First-principles data

MACE-MPA-0 (machine-learned potential) run on GaLaCaO₄ (I4mm, no. 107) finished: cell volume per atom = 13.1 A^3/atom [experimental value: GaLaCaO4 (Pna21): volume 15.49 Å³/atom (diffraction)]
r²SCAN run on wurtzite indium(III) antimonide (P6₃mc, no. 186), (0001) in-plane biaxial strain of +1.6% finished: cell volume per atom = 36.1 A^3/atom [experimental value: unstrained InSb (F-43m): volume 33.85 Å³/atom (diffraction)]
PBEsol run on digallium triselenide (R-3c, no. 167), under 0.5 GPa pressure finished: cell volume per atom = 21.1 A^3/atom [experimental value: Ga2Se3 (Cc) at ambient pressure: volume 24.56 Å³/atom (diffraction)]
PBE run on LaPdGa2 (Cmmm), -1% uniaxial strain along [001] finished: cell volume per atom = 21.6 A^3/atom
PET-OMat-S (machine-learned potential) run on Rb₂MgCaF₆ (Fm-3m, no. 225), +1% [001] uniaxial strain finished: cell volume per atom = 16.1 A^3/atom
GFN1-xTB (tight binding) run on SiGe (I-4m2, no. 119) finished: cell volume per atom = 17.9 A^3/atom
PBEsol run on GeSiO₄ (P6₃mc, no. 186) finished: cell volume per atom = 18.9 A^3/atom
rev-vdW-DF2 run on TaZrTe₄ (P-3m1, no. 164) finished: cell volume per atom = 28.1 A^3/atom
AM05 run on PbSnAsBi (R3m, no. 160) finished: cell volume per atom = 34.4 A^3/atom
PBE run on hexagonal barium titanium trisulfide (P6₃/mmc, no. 194), under 4.5 GPa pressure finished: cell volume per atom = 21.4 A^3/atom [experimental value: BaTiS3 (P63/mmc) at ambient pressure: volume 22.92 Å³/atom (diffraction)]
MACE-MPA-0 (machine-learned potential) run on Si₅Ge₃Sn₂ (R3m, no. 160), (0001) in-plane biaxial strain of -0.75% finished: cell volume per atom = 23.6 A^3/atom
LDA run on nickel disilicide (Fm-3m, no. 225), (001) in-plane biaxial strain of +1.5% finished: cell volume per atom = 12.8 A^3/atom [experimental value: unstrained NiSi2 (Fm-3m): volume 13.17 Å³/atom (diffraction)]
MACE-MPA-0 (machine-learned potential) run on SnCo₄Ge (P-6m2, no. 187) finished: cell volume per atom = 12.7 A^3/atom
SevenNet-l3i5 (machine-learned potential) run on HfFe₂BaO₆ (R3, no. 146), (10-10) in-plane biaxial strain of -2% finished: cell volume per atom = 12.6 A^3/atom
PET-OMat-S (machine-learned potential) run on Al₄Cu₁₅ (P4/mmm, no. 123), (001) in-plane biaxial strain of +4.5% finished: cell volume per atom = 12.8 A^3/atom
SevenNet-l3i5 (machine-learned potential) run on Ba2SrTi3O9 (Cmmm), -2.4% uniaxial strain along [100] finished: cell volume per atom = 12.7 A^3/atom
PET-OMat-S (machine-learned potential) run on BaPbO3 (Imma) finished: cell volume per atom = 16.5 A^3/atom [experimental value: volume 15.44 Å³/atom (diffraction)]
PET-MAD-S 1.6 (machine-learned potential) run on SiSn (Pmma, no. 51), (001) in-plane biaxial strain of -1.6% finished: cell volume per atom = 26.5 A^3/atom
PBE run on MnP-type nickel monosilicide, (001) in-plane biaxial strain of +3% finished: cell volume per atom = 12.6 A^3/atom [experimental value: unstrained NiSi (Pnma): volume 12.10 Å³/atom (diffraction)]
r²SCAN run on CuOsYLu (F-43m, no. 216) finished: cell volume per atom = 19.3 A^3/atom
PET-OMat-S (machine-learned potential) run on Ni₄Fe₂GeSi (P4/mmm, no. 123), (001) in-plane biaxial strain of +2% finished: cell volume per atom = 11.5 A^3/atom
PBEsol run on HfPd2NiSi4 (Pm) finished: cell volume per atom = 14.6 A^3/atom
PBE run on CoVO4 (Cmmm) finished: cell volume per atom = 9.3 A^3/atom
PBEsol run on AlNiCoMn (P4mm, no. 99) finished: cell volume per atom = 11.6 A^3/atom
PBE run on Ta₃S₄ (P6₃/m, no. 176) finished: cell volume per atom = 19.3 A^3/atom
PET-OMAD-S (machine-learned potential) run on SnTaPb₂O₆ (P4/mmm, no. 123) finished: cell volume per atom = 13.6 A^3/atom
SevenNet-l3i5+D3(BJ) (machine-learned potential) run on LiNa₃BrCl₃ (R3m, no. 160) finished: cell volume per atom = 27.3 A^3/atom
rigid-ion Morse (force field) run on ZnMgO₂ (Cm, no. 8), Cm site ordering, fraction of unlike pairs = 44% finished: cell volume per atom = 11.8 A^3/atom
PBEsol run on HfTaN2 (P-6m2), at 8 GPa finished: cell volume per atom = 10.6 A^3/atom
SevenNet-l3i5 (machine-learned potential) run on Sn₂Si₂SO₇ (Cm, no. 8) finished: cell volume per atom = 13.6 A^3/atom
CHGNet 0.3.0 (machine-learned potential) run on ZrTi2O6 (C2), +0.75% biaxial strain in the (100) plane (remark: doubtful) finished: cell volume per atom = 22.0 A^3/atom
PBE run on Cd₂SSe (R-3m, no. 166) finished: cell volume per atom = 22.2 A^3/atom